Computed values

## Ba2BeN2 in I4/mmm, #139, -0.75% uniaxial strain along [100]
HSE06 results
calculated smallest direct gap: 1.615 eV

## KRhO2 in R3m, #160
HSE06 results
calculated smallest direct gap: 3.545 eV

## RbLaSnBr6 in P312, #149
sX-LDA results
calculated smallest direct gap: 3.935 eV

## Sr2SnI6 in C2/m, #12, +1.5% biaxial strain in the (001) plane
HSE06+D3(BJ) results
calculated smallest direct gap: 3.099 eV
energy relative to the unstrained cell: 1.631 meV/atom
mean in-plane stress, positive in tension: 0.400 GPa

## MgO in P42/mnm, #136
r2SCAN results
calculated smallest direct gap: 4.181 eV
experiment: MgO (Fm-3m): band gap = 7.8 eV

## Sb2Ti4O11 in C2/m, #12
AM05 results
calculated smallest direct gap: 2.329 eV

## PNO in Cc, #9
HSE06 results
calculated smallest direct gap: 7.288 eV

## In5Al3Sb8 in Cm
HSE06 results
calculated smallest direct gap: 0.936 eV

## BaAu2O4 in I41/a, #88, -1.2% uniaxial strain along [001]
HSE06 results
calculated smallest direct gap: 3.198 eV

## Ga4AsSb3 in I-42m, #121
HSE06 results
calculated smallest direct gap: 0.650 eV
experiment: GaAs0.25Sb0.75 (alloy, F-43m): band gap = 0.68 eV (polycrystal, 300 K, optical)

## ScPb2TaO6 in Amm2, #38
sX-LDA results
calculated smallest direct gap: 3.571 eV

## MgGeS2 in R-3m, #166
HSE06 results
calculated smallest direct gap: 1.884 eV

## BaCu2HfS4 in I222, #23
HSE06 results
calculated smallest direct gap: 2.546 eV

## CsRb2LiF4 in Imm2, #44
PBE0 results
calculated smallest direct gap: 7.769 eV
shear modulus (Hill average): 8.67 GPa
Young's modulus (Hill average): 23.45 GPa
Poisson's ratio (Hill average): 0.353
longitudinal speed of sound in a polycrystal: 3.138 km/s
transverse speed of sound in a polycrystal: 1.497 km/s

## CsCl2 in C2/m, on the lattice of CsBr2
GW (G0W0@r2SCAN) results
calculated smallest direct gap: 5.498 eV

## CdZn2Se3 in Imm2, #44
HSE06 results
calculated smallest direct gap: 1.979 eV

## NbRhPb in F-43m, #216
RS-DDH results
calculated smallest direct gap: 1.227 eV

## Cu2InGaSe2S2 in Fmm2, #42
PBEsol results
remark: doubtful: the gap is so narrow that the bands may be crossed or inverted
calculated smallest direct gap: 0.080 eV
experiment: Cu2InGaSe2S2 (alloy, I-42d): band gap = 1.56 eV (nanostructure, 295 K, optical absorption)

## LiAg2Al3O6 in C2/m, #12, on the lattice of LiAg2Ga3O6
HSE06 results
calculated smallest direct gap: 3.125 eV

## SrTa2O6 in C2/m, #12
LDA results
calculated smallest direct gap: 4.075 eV
experiment: SrTa2O6 (orthorhombic, Pnma): band gap = 4.4 eV

## InGaAlSb3 in Pmm2, #25
r2SCAN+D4 results
calculated smallest direct gap: 0.577 eV

## Na2Ag3Br5 in C2/m, #12
HSE06 results
calculated smallest direct gap: 2.986 eV

## ZnHgTe2 in Pmn21, #31, at 1 GPa
HISS results
calculated smallest direct gap: 1.318 eV

## KBaBiWO6 in F-43m, #216
r2SCAN results
calculated smallest direct gap: 2.300 eV